Simulation summary

CaNiPd<sub>3</sub>O<sub>8</sub> [R-3m, #166], gap: own / Meep, on r2SCAN / mask's difference in best focus between two pitches 13.3 nm / contrast of the mask's dense lines 95.1 %
α-Na<sub>2</sub>PtO<sub>3</sub> / HSE06 with spin-orbit coupling where it matters, averaged at 300 K, over all directions / mean hole mass in HSE06 2.67 mₑ
BaTiSi<sub>3</sub>O<sub>9</sub> [P-6c2, #188] / DFT-r2SCAN / volume 13.4 Å³/atom; vs measured: volume 13.31 Å³/atom (diffraction)
trirutile-type NiTa<sub>2</sub>O<sub>6</sub>, (110) slab / r2SCAN+U / surface energy 1.09 J/m2
Ti5VFe4 [R-3m], double counting: fixed, bands: r2scan, kelvin: 600 / r2SCAN+DMFT at 600 K with a fixed double counting / resistivity's change with a tenth of the assumed scattering rate 55 %
Ni<sub>2</sub>MnTe<sub>3</sub> [P2<sub>1</sub>/m, #11] / r2SCAN+rVV10 (remark: the magnetic order is undecided) / net moment 0.42 μB/atom
OsAl<sub>2</sub> [I4/mmm, #139] / HSE06+D3 / energy of formation -0.76 eV/atom
Mn2Co [I4/mmm] / DFT-r2SCAN / volume 12.6 Å³/atom
PbBrCl [Pnma] / Boltzmann equation in r2SCAN / mean width of the phonons, as a share of their frequency, at 300 K by the Boltzmann equation in r2SCAN 17.50 %
Ni<sub>8</sub>Rh<sub>3</sub> [C2/m, #12], (31-2) slab / DFT-r2SCAN / surface energy 2.02 J/m2
Fe<sub>6</sub>BP [C2, #5] / DFT-r2SCAN / largest atomic moment 2.71 μB / magnetisation 1.98 T / size of the spin polarisation at Fermi level 46 % / lead of parallel spins over the best other order 62 meV per magnetic atom
perovskite KZnF<sub>3</sub> / DFT-r2SCAN / shear modulus 40 GPa / Young's modulus 103 GPa; vs measured: shear modulus 39.2 GPa (cubic perovskite, 295 K, Hill average of measured single-crystal elastic constants, ultrasonic pulse)
Gd<sub>3</sub>CuO<sub>6</sub> [P-1, #2], temperature: 300 / Boltzmann equation in r2SCAN+U (remark: without scattering by spins) / mean lattice thermal conductivity in r2SCAN+U at 300 K 3.38 W/(m K) / lattice thermal conductivity in its worst direction at 300 K by the Boltzmann equation in r2SCAN+U 2.87 W/(m K) / ratio of the best direction's lattice thermal conductivity to the worst's at 300 K by the Boltzmann equation in r2SCAN+U 1.30
BaSr<sub>2</sub>IrO<sub>5</sub> [Immm, #71] / DFT-r2SCAN / shear modulus 62 GPa / Young's modulus 159 GPa
Si<sub>5</sub>O(PO<sub>4</sub>)<sub>6</sub> [R-3, #148] / r2SCAN+rVV10 / shear modulus 72 GPa / Young's modulus 170 GPa
LiTlSnO<sub>4</sub> [Pmc2<sub>1</sub>, #26] / DFT-HSE06 / lattice thermal conductivity along a at 300 K by the Boltzmann equation in HSE06 7.78 W/(m K) / lattice thermal conductivity along b at 300 K by the Boltzmann equation in HSE06 3.57 W/(m K) / lattice thermal conductivity along c at 300 K by the Boltzmann equation in HSE06 3.55 W/(m K) / free path beyond which half of the heat is carried at 300 K by the Boltzmann equation in HSE06 25.2 nm / mean lattice thermal conductivity with one isotope of each element at 300 K by the Boltzmann equation in HSE06 5.00 W/(m K) / share of the heat-carrying phonons' scattering that is by four-phonon collisions at 300 K by the Boltzmann equation in HSE06 7.0 %
BaMn<sub>2</sub>O<sub>4</sub> [P2<sub>1</sub>/m, #11] / r2SCAN+U, at 300 K with vibrations / volume at 300 K with vibrations by r2SCAN+U 14.15 Å³ per atom
La<sub>3</sub>HgO<sub>2</sub> [C2/m, #12], (40-1) slab / DFT-r2SCAN / work function 2.88 eV
Zn<sub>2</sub>SiS<sub>4</sub> [I-42m, #121] / B3LYP / static permittivity 8.2
Ag<sub>2</sub>TeSe<sub>2</sub> [Cmc2<sub>1</sub>, #36] / DFT-HSE06 / theoretical band gap 0.46 eV
As<sub>3</sub>TeSe<sub>2</sub> [P-3m1, #164] / HSE06, intrinsic part, bands filled at 300 K / spin Hall conductivity in HSE06 55 ħ/e S/cm / spin Hall conductivity in HSE06 with the spin along its own flow 28 ħ/e S/cm
Ga3AlN4 [Cm] / B3LYP / theoretical least direct gap 3.98 eV / theoretical band gap with spin-orbit coupling 3.98 eV / density 5.33 g/cm³ / energy above competing phases 5 meV/atom; vs measured: Ga3AlN4 (alloy, P63mc): band gap 3.95 eV (film, 106 nm, 300 K, spectroscopic ellipsometry)
ScCrTeO<sub>6</sub> [P321, #150] / DFT-r2SCAN / energy of formation -2.28 eV/atom
Pb3SnTe4 [Pm-3m] / r2SCAN+rVV10 / shear modulus 28 GPa / Young's modulus 70 GPa